DFT results

We ran DFT (PBEsol) on the Au-Cu-Sn compound Au3CuSn4 in C2/m and found that its volume is 21.5 Å³ per atom.
We ran PBE0 on ScGa3N4 (scandium gallium nitride) in Pm-3m and found that its calculated minimum direct band gap is 2.040 eV.
We ran vdW-DF-C09 on Hf2ZrSnO8 in P1 (remark: doubtful) and found that its directionally averaged hole effective mass (harmonic mean) is 2.411 m_e.
We ran DFT (PBEsol) on HfZrO4 (hafnium zirconium oxide) in R-3m and found that its calculated band-gap energy is 3.49 eV.
When the Ca-Ti-Co compound CaTiCo10 in P6/mmm is calculated with DFT (PBE) (remark: doubtful), the electronic density of states near the Fermi level (within about 0.4 eV) is 1.320 states/eV per atom, the spin polarisation near the Fermi level is -70.39 % and the largest atomic spin magnetic moment is 1.721 μB.
We ran hybrid DFT (HSE06) on HfSi2O6 in C222 (at 3 GPa) and found that its calculated minimum direct band gap is 6.981 eV.
When ScSnSe2I in I-4m2 (+3% uniaxial strain along [001], other dimensions held) is calculated with DFT (PBE), the average nearest-neighbor distance ⟨d_NN⟩ is 2.813 Å, the minimum distance from Sc to its nearest neighbors is 2.632 Å and the longest Sc bond length in the first coordination shell is 2.632 Å.
When InAlP2 in R3m (+2% biaxial strain in the (0001) plane, other dimensions held) is calculated with HSE03, the calculated minimum direct band gap is 1.670 eV. In experiments on Al0.5In0.5P (alloy, F-43m), the smallest direct gap is 2.69 eV (film, 5 K).
We ran DFT (PBE) on SiO2 in P6222 (+0.5% uniaxial strain along [0001]) (remark: doubtful) and found that its directionally averaged hole effective mass (harmonic mean) is 2.769 m_e.
When cubic perovskite CaSnO3 in Pm-3m is calculated with LDA (VWN), the calculated band-gap energy is 1.23 eV. Experimentally, CaSnO3 (orthorhombic perovskite, Pnma) has a band gap of 4.4 eV.
When Ga3Al2P2As3 in Imm2 is calculated with HSE06@PBE, the calculated minimum direct band gap is 2.019 eV.
When Cs2PbSnBr2Cl4 in I4/mmm is calculated with rev-vdW-DF2, the E_f is -1.61 eV per atom.
When theta-Al2O3 in C2/m (-3% biaxial strain in the (001) plane) is calculated with SevenNet-l3i5 (machine-learned potential), the volume is 9.2 Å³ per atom. In the lab, unstrained Al2O3 (C2/m) shows a volume of 9.37 Å³/atom (diffraction).
When Ti3Sn3S2O2 in C2 is calculated with DFT (PBE), the electronic density of states near the Fermi level (within about 0.2 eV) is 0.604 states/eV per atom, the spin polarisation near the Fermi level is -7.16 % and the largest atomic spin magnetic moment is 0.526 μB.
When YScGa6N8 (yttrium scandium gallium nitride) in C2/m is calculated with PBE0+D3(BJ), the calculated minimum direct band gap is 1.941 eV.
When In5GaAs2P4 in P1 (-3% uniaxial strain along [010]) is calculated with DFT (PBEsol), the volume is 24.9 Å³ per atom.
We ran HSE06@PBE on InAl3B2N6 in P3m1 and found that its calculated band-gap energy is 2.07 eV.
We ran DFT (LDA) on Cd2SSe in Cm (Cm order with 44% unlike pairs) and found that its volume is 25.9 Å³ per atom.
When ZrWAlC (zirconium tungsten aluminum carbide) in P-3m1 (P3m1 order with 17% unlike pairs) is calculated with DFT (PBEsol), the electronic density of states near the Fermi level (within about 0.4 eV) is 0.383 states/eV per atom and the relative energy E_rel (reference: P-6m2 ordering) is 3.152 meV atom⁻¹.
When LaYAl2O6 (lanthanum yttrium aluminum oxide) in Imm2 is calculated with DFT (r2SCAN), the cell length a is 5.300 Å, the unit-cell parameter b is 7.486 Å, the unit-cell parameter c is 5.321 Å, the D_calc is 5.942 g/cm^3 and the average nearest-neighbor distance ⟨d_NN⟩ is 1.984 Å.
When BaAlSi in P-6m2 (-1.5% biaxial strain in the (0001) plane) is calculated with DFT (r2SCAN), the lowest ω_opt(Γ) (< 0 if imaginary) is 112.1 cm^-1.
We ran DFT (PBEsol) on defect chalcopyrite ZnGa2Se4 (remark: without LO-TO splitting) and found that its highest-frequency Γ mode without LO–TO splitting is 254 cm^-1. When it is measured, the highest zone-centre phonon is 259 cm⁻¹ (room-temperature Raman).
When KBr (potassium bromide) in P63/mmc is calculated with GW (G₀W₀@PBEsol), the calculated band-gap energy is 6.97 eV. Measurements on KBr (rock salt, Fm-3m) find a band gap of 7.4 eV (mostly low-temperature values).
When Sc2TiAlO6 (scandium titanium aluminum oxide) in P4/mmm is calculated with DFT (r2SCAN), the D_calc is 4.210 g/cm^3, the average nearest-neighbor distance ⟨d_NN⟩ is 1.993 Å, the cell length a is 5.242 Å, the unit-cell parameter c is 3.743 Å and the average nearest-neighbor distance at the 12-coordinate Sc site is 2.630 Å.
We ran DFT (LDA) on C11b Cr2Al in I4/mmm and found that its electronic density of states near the Fermi level (within about 0.2 eV) is 0.858 states/eV per atom and its avg. Fermi velocity v_F is 2.747 10⁵ m/s.
When beta-Ge3N4 (-1.2% biaxial strain in the (0001) plane) is calculated with HSE06@PBE, the calculated band-gap energy is 3.81 eV.
We ran DFT (r2SCAN) on a 2D form of HfS2 (hafnium sulfide) and found that its cell length a is 3.646 Å, its average nearest-neighbor distance ⟨d_NN⟩ is 2.547 Å, its geometric thickness (center to center of the outermost atoms) is 2.869 Å, its minimum distance from Hf to its nearest neighbors is 2.547 Å and its longest Hf bond length in the first coordination shell is 2.547 Å.
When KSr2AsBr2 in P-6m2 is calculated with PBE+D3(BJ), the Θ_D (elastic) is 201.5 K.
When In3GaO6 (indium gallium oxide) in R3 (-1.5% biaxial strain in the (0001) plane) is calculated with DFT (PBEsol), the CBM effective mass is 0.18 m_e.
When AlB5N3As3 in Cm is calculated with rSCAN, the electronic density of states near the Fermi level (within about 0.4 eV) is 0.033 states/eV per atom.
When double perovskite Cs2AgInBr6 is calculated with optB88-vdW, the lowest ω_opt(Γ) (< 0 if imaginary) is 12.09 cm^-1.
When MgZn4S4Se in R3m (-0.75% uniaxial strain along [1-100]) is calculated with DFT (PBEsol), the volume is 21.0 Å³ per atom.